Computed values

Formula; Symmetry; Case; Method; Remark; Result; experimental value
trigonal Cs2CoS2F; P-3m1; +2.25% strain applied along the [0001] axis; r2SCAN; -; "a 3.658 Å; cell parameter along the c axis 11.60 Å; density ρ 5.039 g/cc; nearest-neighbor distance averaged over all atoms 2.650 Å; shortest F nearest-neighbour distance 2.923 Å; distance from F to its farthest first-shell neighbor 2.923 Å"; -
monoclinic CsGeF3; P21/m; -; PBEsol; doubtful: two programs disagree under PBEsol; CBM effective mass 2.22 m_e; -
monoclinic Sr2Zn4AlInSi2; C2; -; r2SCAN; -; atomic volume 20.4 A^3/atom; -
cubic Nb2CrFe; Fm-3m; -; HSE06; -; "DOS within ~0.2 eV of E_F 0.266 states/eV per atom; Voigt–Reuss–Hill shear modulus 112.3 GPa; Young's modulus (Voigt–Reuss–Hill average) 289.8 GPa; elastic stiffness constant C11 458.6 GPa; elastic stiffness constant C12 115.2 GPa; elastic stiffness constant C44 84.03 GPa"; -
orthorhombic GaAl3P3N; Amm2; -; BEEF-vdW; -; softest optical mode frequency at q = 0 (negative if unstable) 43.17 1/cm; -
hexagonal La2CuSi3; P-6m2; -; r2SCAN; doubtful; electron-phonon coupling strength λ 0.476; -
tetragonal digallium pentatelluride; I4/m; -; revM06; -; theoretical energy gap 3.08 eV; Ga2Te5 (I4/m): smallest direct gap = 1.36 eV (film, optical absorption corrected for scattering)
hexagonal AuZn5; P-62m; at a pressure of 2.5 GPa; r2SCAN; -; softest optical mode frequency at q = 0 (negative if unstable) 91.47 1/cm; -
tetragonal dinickel boride; I4/mcm; at a pressure of 3 GPa; PET-MAD-S 1.6 (machine-learned potential); without LO-TO splitting; highest-frequency Γ mode without LO–TO splitting 495 1/cm; -
tetragonal SrPd2SiSb; I4mm; -; SevenNet-0 (machine-learned potential); without LO-TO splitting; highest-frequency Γ mode without LO–TO splitting 256 1/cm; -
rhombohedral Sn4SiGe5; R3m; -; rev-vdW-DF2; -; "DOS within ~0.4 eV of E_F 0.102 states/eV per atom; ΔE_mix vs. R3m Sn2Si3 and R3m Sn2Ge3 5.330 meV/atom"; -
hexagonal ZrCu2Sn; P63/mmc; -; r²SCAN+SOC; -; DOS within ~0.2 eV of E_F 0.203 states/eV per atom; -